Computed values

rutile MgF2 in No. 136 was studied in DFT-HSE06, where its calculated bandgap energy equals 9.1 eV. Experiment gives it an optical gap of 11.8 eV (single crystal, approximate one-photon absorption edge). Within TPSS, 1T-TiSe2 in No. 164 is found to have a calculated bandgap energy of 0.0 eV. As measured, TiSe2 (P-3m1) has a band gap of 0.07 eV (1T, normal state (1x1x1), 300 K, earlier equilibrium experiments). Within RPBE, 21R-SiC in R3m is found to have a calculated bandgap energy of 1.9 eV. Experiment gives SiC (R3m) a band gap of 2.86 eV (21R, exciton energy gap, at 4.2 or 6 K). Ga7PSb6 in No. 160 was studied in PW91, where its calculated bandgap energy equals 0.0 eV. Within HSEsol, cubic HfPbO3 in No. 221 (Pmmm initial structure) is found to have a calculated bandgap energy of 3.4 eV. When HfPbO3 (perovskite, Pbam) is measured, the band gap is 3.4 eV (optical measurement). Within DFT-PBE, Al3P2As in No. 44 is found to have a calculated bandgap energy of 1.5 eV. Within optB88-vdW, Nb2TaC3 in No. 71 (lattice parameters set to TaNb2N3 values) is found to have a calculated bandgap energy of 0.0 eV. Within HSEsol, Ti3SiO8 in No. 12 (under biaxial strain of +2% in the (001) plane) is found to have a calculated bandgap energy of 2.8 eV. Within PBE+D3(BJ), TiSnS2Se2 in P3m1 (-3% biaxial strain in the (0001) plane, other dimensions held) is found to have a calculated bandgap energy of 0.0 eV. Cd2AsCl in P3m1 was studied in HSEsol, where its calculated bandgap energy equals 0.0 eV. CdMgZn2Te4 in Pmm2 (+4.5% uniaxial strain along [010]) was studied in HSE06@PBE, where its calculated bandgap energy equals 1.7 eV. Sn5Ge in No. 8 (under biaxial strain of +3.6% in the (010) plane) was studied in DFT-PBEsol, where its calculated bandgap energy equals 0.0 eV. Cd6STe5 in P-4m2 was studied in DFT-PBEsol, where its calculated bandgap energy equals 0.5 eV. ordered W0.5Mo0.5Se2 in No. 187 (under biaxial strain of -1.2% in the (0001) plane) was studied in r2SCANh, where its calculated bandgap energy equals 1.4 eV. Measurements on W0.5Mo0.5Se2 (monolayer, P63/mmc) find an optical gap of 1.57 eV (monolayer, 300 K, photoluminescence). Cu2TiCo in No. 47 (lattice parameters set to CoNiCu2 values) was studied in DFT-PBEsol, where its calculated bandgap energy equals 0.0 eV. Within DFT-HSE06, La2BeAs2Te in No. 187 is found to have a calculated bandgap energy of 1.8 eV. SnZrS3Se in No. 156 was studied in PBE+D3(BJ), where its calculated bandgap energy equals 0.4 eV. AuCs in No. 221 (uniaxially strained by -2.25% along [111], zero transverse strain) was studied in DFT-PBEsol, where its calculated bandgap energy equals 0.7 eV. When unstrained AuCs (CsCl type, Pm-3m) is measured, the optical gap is 2.6 eV (298 K). Within DFT-PBEsol, CuTa in No. 221 (starting from the CsCl-type structure) is found to have a calculated bandgap energy of 0.0 eV. Cd2PbSeTe2 in No. 44 was studied in DFT-r2SCAN, where its calculated bandgap energy equals 1.3 eV. Within DFT (LDA), HgNa3 in No. 225 (at 4.5 GPa) is found to have a calculated bandgap energy of 0.0 eV. ordered Mg0.5Zn0.5Se in No. 160 (under biaxial strain of +1.5% in the (0001) plane) was studied in PW91, where its calculated bandgap energy equals 1.6 eV. Within PW91, CuAl2 in No. 139 (+2% [100] uniaxial strain) is found to have a calculated bandgap energy of 0.0 eV. Experiment gives unstrained CuAl2 (CuAl2 type, I4/mcm) a band gap of 0 eV (a metal, no gap). A sheet of MoW3Se8 (+2% biaxial strain in its plane) was studied in DFT-PBE, where its calculated bandgap energy equals 1.3 eV. Within RPBE+SOC, Cd2Bi in P6/mmm (on the lattice of In2Bi) is found to have a calculated bandgap energy of 0.0 eV. Within PBE+D3(BJ), ordered Ge0.5Si0.5O2 in No. 65 (-1% [001] uniaxial strain) is found to have a calculated bandgap energy of 3.1 eV. Within DFT-PBEsol, orthorhombic SnTi3 (-1% [010] uniaxial strain) is found to have a calculated bandgap energy of 0.0 eV. wurtzite BN (-2.4% [11-20] uniaxial strain) was studied in LDA (VWN), where its calculated bandgap energy equals 4.8 eV. In the lab, unstrained BN (hexagonal, P63/mmc) shows a band gap of 6.0 eV. Within HSE06@PBE, KLaZr2O6 in Pmm2 (at 8 GPa) is found to have a calculated bandgap energy of 5.1 eV. Within SCAN, SnInNi2 in No. 225 (under biaxial strain of -2% in the (001) plane) is found to have a calculated bandgap energy of 0.0 eV. Sr2MgSn2O7 in P-421m was studied in DFT-r2SCAN, where its calculated bandgap energy equals 2.9 eV. Within B3LYP, ordered Cd0.5Mg0.5S0.5Se0.5 in No. 156 (+1.5% (11-20) biaxial strain, out-of-plane dimension fixed) is found to have a calculated bandgap energy of 2.5 eV.